half-Heusler BiNiY, under biaxial strain of +1.5% in the (001) plane; r2SCAN+rVV10; wavenumber of the lowest-lying optical phonon at the Brillouin zone centre (negative if imaginary): 141.7 cm-1
ordered GeSe0.5S0.5 [Pmc2_1, #26]; rev-vdW-DF2; lattice parameter a: 3.790 angstrom; lattice constant b: 4.352 angstrom; lattice parameter c: 10.82 angstrom; mass density: 4.770 g/cc; average nearest-neighbour interatomic distance: 2.486 angstrom
VMnAsSb [P3m1, #156]; PET-OMat-S (machine-learned potential); average volume per atom: 18 Å³/atom
AlMo3 [Immm, #71], +3% shear deformation between [010] and [001]; PET-OMAD-S (machine-learned potential); elastic strain energy: 2.463 meV per atom; tangential stress: 1.750 GPa
rock salt calcium sulphide; PBE+D3; static εr: 12; vs experiment: static permittivity = 9.3
Mo3Ir [Pm-3n], +1.2% biaxial strain in the (001) plane; MACE-MPA-0 (machine-learned potential); elastic strain energy: 5.331 meV per atom; direction-averaged in-plane stress σip (positive for tension): 4.507 GPa
TaTi [Cmmm, #65]; PBE; DOS near EF (about ±0.2 eV): 1.784 states/eV per atom; ⟨vF⟩: 3.515 10⁵ m/s
AlGa2In2P5 [R3m, #160], under 1.5 GPa; PBE+D3; calculated energy band gap: 0.8 eV
GaGeInO4 [R3m]; LDA; hole conductivity effective mass (directional harmonic mean): 3.179 m0
Cr2YRbO6 [P4/mmm, #123], uniaxial [100] strain of -1.2%; MACE-MPA-0 (machine-learned potential); elastic strain energy: 0.875 meV per atom; σ (uniaxial, tension positive): -2.016 GPa
ThNi2H2 [P6/mmm]; r2SCAN; lattice parameter a: 4.319 angstrom; lattice parameter c: 3.499 angstrom; mass density: 10.33 g/cc; average nearest-neighbour interatomic distance: 1.898 angstrom; vs experiment: a = 3.87, c = 3.951 Å (diffraction)
ferroelectric lithium metatantalate [R3c, #161], under biaxial strain of -1.2% in the (0001) plane; PBE (remark: without LO-TO splitting); highest optical phonon frequency at Γ: 891 cm-1
HoAs [Fm-3m], +3% biaxial strain in the (110) plane; PBEsol (remark: not the ground state; doubtful: the cells may be in different spin or electronic states, so their differences needn't come from the stated change); (110) out-of-plane strain: -1.608 %
ordered AlP0.5As0.5 [Ima2, #46]; r2SCAN; average volume per atom: 22 Å³/atom
AuPd [R-3m, #166]; BLYP; average volume per atom: 18 Å³/atom
2H-germanium, under 4.5 GPa; GFN1-xTB (tight binding); average volume per atom: 23 Å³/atom; vs experiment: Ge (Fd-3m) at ambient pressure: volume = 22.64 Å³/atom (298 K, diffraction)
In3Au2Ni [P3m1, #156]; PBEsol; DOS near EF (about ±0.2 eV): 0.368 states/eV per atom
ordered In0.5Ga0.5S [P6_3mc, #186]; SevenNet-l3i5+D3(BJ) (machine-learned potential); average volume per atom: 24 Å³/atom
As3Sb [Pm, #6], under 1 GPa; r2SCAN; average volume per atom: 24 Å³/atom
rock-salt SrO [Fm-3m]; PBEsol; average volume per atom: 17 Å³/atom; vs experiment: volume = 17.01 Å³/atom (diffraction)
CuIr [P-6m2, #187], lattice fixed to that of CoCu; PBEsol; (ρλ)_ab: 5.023 10⁻¹⁶ Ω m²; ρ × λ parallel to the c axis: 6.434 10⁻¹⁶ Ω m²
CaRbBr2I [Pmma, #51]; AM05; ΔEf: -2.1 eV atom⁻¹
SnTe [P-6m2]; LDA; average volume per atom: 30 Å³/atom; vs experiment: SnTe (Fm-3m): volume = 31.55 Å³/atom (diffraction)
NiBaSe2 [R-3m, #166], under biaxial strain of +2% in the (0001) plane; optB88-vdW; maximum atom-resolved spin moment: 1.177 μB
MgSrBaTeO6 [F-43m, #216]; HSE06@PBE; calculated energy band gap: 4.0 eV
ordered HgS0.5Se0.5 [P-4m2, #115]; PBEsol (remark: doubtful); elastic modulus C44: 20.25 GPa; Voigt-Reuss-Hill Poisson ratio ν_VRH: 0.390; longitudinal acoustic velocity (polycrystalline average): 3.062 km/s; transverse sound velocity vt of the polycrystalline aggregate: 1.301 km/s; elastic Debye temperature θD: 145.4 K
WMoS3Se [P3m1], -1.6% biaxial strain in the (0001) plane; rev-vdW-DF2; elastic strain energy: 8.302 meV per atom; direction-averaged in-plane stress σip (positive for tension): -4.613 GPa
Rh4CuCoO8 [F-43m, #216], -2.25% strain along [001], no Poisson relaxation; PBEsol (remark: doubtful); DOS near EF (about ±0.4 eV): 0.431 states/eV per atom; spin polarization near the Fermi level: -25.59 %; elastic strain energy: 4.579 meV per atom
Fe2CoPtNi4 [Pmm2]; MACE-MPA-0 (machine-learned potential); bulk elastic modulus: 207 GPa
HfTi2BaO6 [P4/mmm, #123], under 8 GPa; PBEsol; average volume per atom: 11 Å³/atom
V3NbSi3Ge [Pm, #6]; PET-OMat-S (machine-learned potential); VRH shear modulus G: 63.69 GPa; modulus of elasticity (Hill average): 168.5 GPa
NiMn2CoFe4 [R3m, #160], lattice fixed to that of Fe4CoPt2Ni; LDA; DOS near EF (about ±0.2 eV): 1.691 states/eV per atom; spin polarization near the Fermi level: -1.67 %; maximum atom-resolved spin moment: 2.554 μB